Computed values

1. rutile-type MgF2: DFT-PBE (remark: without LO-TO splitting) highest zone-center phonon frequency 493 cm-1; vs observed: highest zone-centre phonon 515 cm⁻¹ (polarized Raman scattering at room temperature)
2. ordered HgS0.2Se0.4Te0.4 (Imm2, no. 44): PET-OMAD-S+D3(BJ) (machine-learned potential) (remark: without LO-TO splitting) highest zone-center phonon frequency 237 cm-1
3. CsLiS (P63/mmc): PET-OMAD-S+D3(BJ) (machine-learned potential) (remark: without LO-TO splitting) highest zone-center phonon frequency 397 cm-1
4. Ga2 Ni1 O6 Sn1 (P-6m2, no. 187): CHGNet 0.3.0 (machine-learned potential) (remark: without LO-TO splitting) highest zone-center phonon frequency 699 cm-1
5. cubic CsPbBr3 (Pm-3m), +1.5% shear strain between [110] and [001]: DFT-PBEsol (remark: without LO-TO splitting) highest zone-center phonon frequency 94 cm-1
6. ordered MoS0.5SeTe0.5 (P3m1, no. 156), under biaxial strain of +1.6% in the (0001) plane: PBE+D3(BJ) (remark: without LO-TO splitting) highest zone-center phonon frequency 417 cm-1
7. N1 Sc1 (F-43m, no. 216), at the lattice parameters of InN: rSCAN (remark: without LO-TO splitting) highest zone-center phonon frequency 437 cm-1; vs observed: N1 Sc1 (Fm-3m): highest zone-centre phonon 340.7 cm⁻¹ (film, spectroscopic ellipsometry)
8. ordered Sn0.5Ge0.25Si0.25 (R3m, no. 160), at 1 GPa: DFT-PBEsol (remark: without LO-TO splitting) highest zone-center phonon frequency 371 cm-1
9. Bi3 Li2 Na1 S6 (C2/m, no. 12), (010) in-plane biaxial strain of +3%, no out-of-plane cell relaxation: DFT-PBE (remark: without LO-TO splitting) highest zone-center phonon frequency 244 cm-1
10. C10 Hf1 Si8 Ta1 (Cm, no. 8): PET-OMat-S (machine-learned potential) (remark: without LO-TO splitting) highest zone-center phonon frequency 828 cm-1
11. Li2 Mo1 O6 Ti1 (R3, no. 146): DFT-PBE (remark: without LO-TO splitting) highest zone-center phonon frequency 862 cm-1
12. KLaHf2O6 (Pmm2): SevenNet-l3i5 (machine-learned potential) (remark: without LO-TO splitting) highest zone-center phonon frequency 740 cm-1
13. graphite (C) (P6_3/mmc, no. 194), under biaxial strain of +0.5% in the (0001) plane: rev-vdW-DF2 (remark: without LO-TO splitting) highest zone-center phonon frequency 1537 cm-1; vs observed: unstrained C (hexagonal graphite, P63/mmc): highest zone-centre phonon 1588 cm⁻¹ (infrared spectroscopy)
14. Cd1 Mg2 N2 (P-3m1, no. 164): DFT-PBE (remark: without LO-TO splitting) highest zone-center phonon frequency 485 cm-1
15. CsAu (Pm-3m), -0.75% uniaxial strain along [111]: DFT (LDA) (remark: without LO-TO splitting) highest zone-center phonon frequency 71 cm-1
16. Co1 Li1 O1 Se1 (R3m, no. 160), at 6 GPa: PET-OMat-S (machine-learned potential) (remark: without LO-TO splitting) highest zone-center phonon frequency 419 cm-1
17. L12 FePt3: DFT (r2SCAN) (remark: not the ground state; without LO-TO splitting) highest zone-center phonon frequency 187 cm-1
18. Co3 Si4 Ti2 (P-3m1, no. 164): MACE-MPA-0 (machine-learned potential) (remark: without LO-TO splitting) highest zone-center phonon frequency 360 cm-1
19. Co1 W7 (Im-3m, no. 229): PET-OMat-S (machine-learned potential) (remark: without LO-TO splitting) highest zone-center phonon frequency 221 cm-1
20. Pd1 W6 Zn1 (P4/mmm, no. 123): PET-OMAD-S (machine-learned potential) (remark: without LO-TO splitting) highest zone-center phonon frequency 225 cm-1
21. Ge1 O3 Si1 (Amm2, no. 38): DFT-PBE (remark: without LO-TO splitting) highest zone-center phonon frequency 891 cm-1
22. Sb2 Te3 (R-3m, no. 166), at 8 GPa: PBE+D3(BJ) (remark: without LO-TO splitting) highest zone-center phonon frequency 191 cm-1; vs observed: Sb2 Te3 (rhombohedral, R-3m) at ambient pressure: highest zone-centre phonon 165 cm⁻¹ (Raman spectroscopy)
23. ordered PbHf0.5Zr0.5O3 (P4/mmm, no. 123): SevenNet-l3i5 (machine-learned potential) (remark: without LO-TO splitting) highest zone-center phonon frequency 721 cm-1
24. hcp Co (P6_3/mmc, no. 194), under biaxial strain of +0.8% in the (0001) plane: PET-OMat-S (machine-learned potential) (remark: without LO-TO splitting) highest zone-center phonon frequency 265 cm-1
25. rock-salt BaSe (Fm-3m), +2.4% biaxial strain in the (001) plane: rev-vdW-DF2 (remark: without LO-TO splitting) highest zone-center phonon frequency 117 cm-1; vs observed: unstrained BaSe (Fm-3m): highest zone-centre phonon 100 cm⁻¹ (infrared reflection TO mode)
26. rock-salt InN, at the lattice parameters of HfN: DFT-PBE (remark: without LO-TO splitting) highest zone-center phonon frequency 363 cm-1; vs observed: InN (F-43m): highest zone-centre phonon 457 cm⁻¹ (film, Raman scattering)
27. Al1 La1 O4 Sr1 (I4mm, no. 107): PET-OMat-S (machine-learned potential) (remark: without LO-TO splitting) highest zone-center phonon frequency 634 cm-1
28. Cu2 Ga1 O4 Sc1 (P-3m1, no. 164), at the lattice parameters of Cu2GaAlO4: DFT-PBEsol (remark: without LO-TO splitting) highest zone-center phonon frequency 836 cm-1
29. N3 Sc2 Y1 (P-3m1, no. 164): DFT (LDA) (remark: without LO-TO splitting) highest zone-center phonon frequency 627 cm-1
30. Cr1 Fe2 O4 (Imma, no. 74): MACE-MPA-0 (machine-learned potential) (remark: without LO-TO splitting) highest zone-center phonon frequency 598 cm-1
31. Hf4 N5 Ta1 (I4/mmm, no. 139): PET-MAD-S 1.6 (machine-learned potential) (remark: without LO-TO splitting) highest zone-center phonon frequency 564 cm-1
32. rhombohedral Bi: DFT-PBEsol (remark: without LO-TO splitting) highest zone-center phonon frequency 99 cm-1; vs observed: highest zone-centre phonon 98 cm⁻¹ (rhombohedral (A7), Raman)